Computed values

Q: What does DFT-r2SCAN give for InGa6N3As4 [R3m, No. 160]?
A: The calculated bandgap is 0.00 eV.

Task: estimate the DFT-r2SCAN result for hcp Ni [P63/mmc] (-1.5% uniaxial strain along [0001]).
Answer: calculated bandgap 0.00 eV
When unstrained Ni (Fm-3m) is measured, the band gap is 0 eV (a metal, no gap).

Task: estimate the DD-RSH-CAM result for Mg2Al2Se5 [P-3m1] (at 3 GPa).
Answer: calculated bandgap 2.69 eV

Q: What does r2SCANh give for Zn2HgTe3 [P1, No. 1] (under uniaxial strain of +2.4% in the [001] direction)?
A: The calculated bandgap is 0.82 eV.

Task: estimate the PBEsol+SOC result for PdNi2Si2 [I4/mmm, No. 139].
Answer: calculated bandgap 0.00 eV

Q: What does MVS give for MgGeF6 [P-31c]?
A: The calculated bandgap is 7.54 eV.

Task: estimate the HSE03+SOC result for Sc3HfCd4 [P4/mmm, No. 123].
Answer: calculated bandgap 0.00 eV

Q: What does DFT-HSE06 give for ordered Sn0.5Ge0.5S0.5Se0.5 [Pm, No. 6]?
A: The calculated bandgap is 0.98 eV.

Q: What does GW (G₀W₀@HSE06) give for AlBrI2 [P-1, No. 2] (under 4 GPa pressure)?
A: The calculated bandgap is 4.50 eV.

Q: What does PBE0 give for Cs2CuAuCl2Br4 [I4/mmm, No. 139] (uniaxially strained by -3% along [100], zero transverse strain)?
A: The calculated bandgap is 1.77 eV.

Task: estimate the WC result for ε1-tricopper germanide.
Answer: calculated bandgap 0.00 eV

Task: estimate the B3LYP result for chalcopyrite ZnSiAs2 [I-42d] (+3.6% uniaxial strain along [001]).
Answer: calculated bandgap 2.14 eV
In the lab, unstrained ZnSiAs2 (chalcopyrite, I-42d) shows a band gap of 1.7 eV (298 K).

Task: estimate the GLLB-SC result for Na2ZnBr4 [Cmmm] (-1% biaxial strain in the (001) plane).
Answer: calculated bandgap 5.51 eV

Task: estimate the DFT-HSE06 result for WMo2O8 [P-3m1] (+3% biaxial strain in the (001) plane).
Answer: calculated bandgap 0.00 eV

Q: What does DFT-HSE06 give for Ir3Te2 [R32, No. 155] (constrained to the Pt3Te2 lattice)?
A: The calculated bandgap is 0.00 eV.

Task: estimate the mBJ result for beta-NaFeO2-type magnesium silicon nitride (uniaxially strained by +1.6% along [001], zero transverse strain).
Answer: calculated bandgap 5.43 eV
In the lab, unstrained MgSiN2 (wurtzite-type superstructure, orthorhombic, Pna21) shows a band gap of 5.6 eV (powder, X-ray absorption and emission spectroscopy).

Task: estimate the HSEsol result for ordered AgIn0.5Ga0.5Se2 [P-3m1, No. 164].
Answer: calculated bandgap 0.65 eV
When AgIn0.5Ga0.5Se2 (alloy, I-42d) is measured, the band gap is 1.4 eV (optical transmission edge).

Q: What does rev-vdW-DF2 give for Ge2In2S5 [P-3m1]?
A: The calculated bandgap is 0.46 eV.

Task: estimate the DFT-HSE06 result for Cs2NaCoC6N6 [Fm-3m, No. 225] ((001) plane strained biaxially by +3.6%, remaining dimensions unchanged).
Answer: calculated bandgap 6.75 eV

Task: estimate the DD-RSH-CAM result for Cu3AgNb4O12 [P1, No. 1] (under 5 GPa pressure).
Answer: calculated bandgap 2.41 eV

Q: What does DFT-HSE06 give for Cu5AgSe [P4/mmm, No. 123]?
A: The calculated bandgap is 0.00 eV.

Task: estimate the DFT-r2SCAN result for Sc3RhNi2Ge3 [Amm2] (+6.75% shear strain between [001] and [010]).
Answer: calculated bandgap 0.00 eV

Q: What does DFT-HSE06 give for Rh6Cu3AlIn2 [C2/m, No. 12]?
A: The calculated bandgap is 0.00 eV.

Task: estimate the DFT-PBEsol result for ordered Hf0.5Ti1.5BiP [P3m1, No. 156].
Answer: calculated bandgap 0.00 eV